Simulation summary

According to revPBE, a neutral O vacancy (V(O)) (next to 4 Mg and 2 Mn) in LiMg6MnO8 (P4/mmm, #123) (supercell size: 32 atoms) has a density of states within about 0.4 eV of the Fermi level of 0.038 states/eV per atom, a spin polarisation near the Fermi level of 38.54 %, a net spin moment of the cell of 8 μB and a largest spin moment on one atom of 3.742 μB.
At the r2SCAN level, a neutral Sn vacancy (V(Sn)) in NaCl-type SnSb (supercell size: 32 atoms) shows a density of states within about 0.4 eV of the Fermi level of 0.492 states/eV per atom.
According to LDA, a neutral Ta vacancy (V(Ta)) in a sheet of TaS2 (supercell size: 36 atoms) has a density of states within about 0.4 eV of the Fermi level of 0.364 states/eV per atom.
According to PBE, SrAl2Si2 (P-3m1, #164) has a density of states within about 0.4 eV of the Fermi level of 0.125 states/eV per atom.
At the r2SCAN+rVV10 level, Ba2FeNbO6 (Amm2, #38) (remark: not the ground state) shows a density of states within about 0.4 eV of the Fermi level of 0.104 states/eV per atom, a spin polarisation near the Fermi level of -46.39 % and a largest spin moment on one atom of 3.800 μB.
According to PBE, Hf5Zr3Si8 (C2) has a density of states within about 0.4 eV of the Fermi level of 0.323 states/eV per atom and an energy of mixing from ZrSi and HfSi in the Cmcm structure of 0.323 meV/atom.
At the PBEsol level, a sheet of NbWS4 shows a density of states within about 0.4 eV of the Fermi level of 0.434 states/eV per atom.
According to PBE, AuCu2Bi3 (P-3m1) has a density of states within about 0.4 eV of the Fermi level of 0.462 states/eV per atom.
According to PBEsol, Zr incorporated on the Hf sublattice (Zr(Hf)) (next to 3 C and 3 N) in Hf2CN (R-3m, #166) (with 25% zirconium) has a density of states within about 0.4 eV of the Fermi level of 0.241 states/eV per atom.
According to PBE, Sn incorporated on the Al sublattice (Sn(Al)) (site 3 of 5) in WMoAl10 (P312, #149) (sublattice concentration 1/30) has a density of states within about 0.4 eV of the Fermi level of 0.197 states/eV per atom.
According to LDA, Al incorporated on the Ge sublattice (Al(Ge)) in TiGeSi (F222, #22) (sublattice concentration 1/12) has a density of states within about 0.4 eV of the Fermi level of 0.400 states/eV per atom.
According to r2SCAN+D3(BJ), Ta2WMoS8 (Pmm2, #25) has a density of states within about 0.4 eV of the Fermi level of 0.377 states/eV per atom.
At the PBEsol level, LaTiSi2 (Pmc2_1, #26) shows a density of states within about 0.4 eV of the Fermi level of 0.753 states/eV per atom.
According to WC, fcc Cu has a density of states within about 0.4 eV of the Fermi level of 0.319 states/eV per atom, a Drude plasma energy (mean over directions) of 9.061 eV and a resistivity times mean free path, ρλ (mean over directions) of 6.553 10⁻¹⁶ Ω m². Measurements on Cu (Fm-3m) find a plasma energy of 8.8 eV (by fitting optical data).
According to PBEsol, a neutral Si-on-Pt antisite defect (Si(Pt)) in PtNi3Si4 (R3, #146) (supercell size: 32 atoms) has a density of states within about 0.4 eV of the Fermi level of 0.367 states/eV per atom.
At the LDA level, C incorporated on the B sublattice (C(B)) in MgTiB4 (P6/mmm, #191) (with 2.78% carbon) shows a density of states within about 0.4 eV of the Fermi level of 0.175 states/eV per atom.
At the AM05 level, Ru incorporated on the Co sublattice (Ru(Co)) (next to 6 Co, 2 Ni and 4 Rh) in RhCo2Ni (Pmm2, #25) (with 25% ruthenium) shows a density of states within about 0.4 eV of the Fermi level of 1.381 states/eV per atom, a spin polarisation near the Fermi level of -16.70 %, a net spin moment of the cell of 7.79 μB and a largest spin moment on one atom of 1.739 μB.
At the AM05 level, Sb substituting for Ge in Ge (Ia-3) (12.5% Sb) shows a density of states within about 0.4 eV of the Fermi level of 0.352 states/eV per atom.
According to PBE+D3(BJ), a neutral Mo vacancy (site 1 of 2) in NbMo3S8 (P-6m2) (36-atom cell) (remark: doubtful) has a density of states within about 0.4 eV of the Fermi level of 0.413 states/eV per atom.
At the PBEsol level, P substituting for S in Na4CaCS (P-6m2) (1 in 4) shows a density of states within about 0.4 eV of the Fermi level of 0.242 states/eV per atom.
At the PBE level, Cu incorporated on the Pt sublattice (Cu(Pt)) (next to 3 Ni and 9 Pt) in Co3Pt3Ni2 (R3m, #160) (with 16.7% copper) shows a density of states within about 0.4 eV of the Fermi level of 1.208 states/eV per atom, a spin polarisation near the Fermi level of -61.37 %, a net spin moment of the cell of 14.71 μB and a largest spin moment on one atom of 1.988 μB.
At the PBE level, a neutral Se-on-Te antisite defect (Se(Te)) (site 3 of 3) in a sheet of Hf3SSe2Te3 (supercell size: 27 atoms) (remark: doubtful) shows a density of states within about 0.4 eV of the Fermi level of 0.162 states/eV per atom.
At the LDA level, Hf3ZrN4 (Pm-3m, #221) shows a density of states within about 0.4 eV of the Fermi level of 0.300 states/eV per atom.
According to PBEsol, Nb incorporated on the Ta sublattice (Nb(Ta)) in TaMo3N4 (P-6m2, #187) (sublattice concentration 1/4) has a density of states within about 0.4 eV of the Fermi level of 0.340 states/eV per atom.